{"formula": "ordered KTa0.5Nb0.5O3", "sg": "P4mm", "case": "-0.8% biaxial strain parallel to (001)", "xc": "PBE", "calculated direct band gap [eV]": 2.452}
{"formula": "cubic barium zirconate", "case": "biaxially strained by +2% in the (111) plane, cell otherwise fixed", "experimental value": "unstrained BaZrO3 (cubic perovskite, Pm-3m): smallest direct gap 4.86 eV (UV-visible transmittance)", "xc": "LAK", "calculated direct band gap [eV]": 3.852}
{"formula": "HfSe2", "case": "sheet, on the lattice of HfS2", "xc": "r2SCAN", "ionisation energy [eV]": 5.5}
{"formula": "CaCdZn2O4", "sg": "Amm2", "case": "biaxially strained by +3% in the (010) plane, cell otherwise fixed", "xc": "vdW-DF-C09", "average electron effective mass [m₀]": 0.19}
{"formula": "ScCu2AlO4", "sg": "C2/m", "case": "+2.25% shear strain between [010] and [100]", "xc": "PBEsol", "strain energy per atom [meV/atom]": 0.458, "shearing stress (τ) [GPa]": 0.597}
{"formula": "ordered Ge0.5Sn0.5SSe", "case": "2D form, +1.2% equibiaxial in-plane strain", "xc": "PET-OMAD-S (machine-learned potential)", "remark": "without LO-TO splitting", "maximum zone-center phonon frequency (no LO-TO splitting) [cm⁻¹]": 332}
{"formula": "Sc4InGaN6", "sg": "Pm", "xc": "PBEsol", "mean Ga-site bond distance (CN = 6) [Å]": 2.210}
{"formula": "Fe2Co4AgSi", "sg": "R-3m", "xc": "PBE", "net spin moment [μ_B/atom]": 1.2}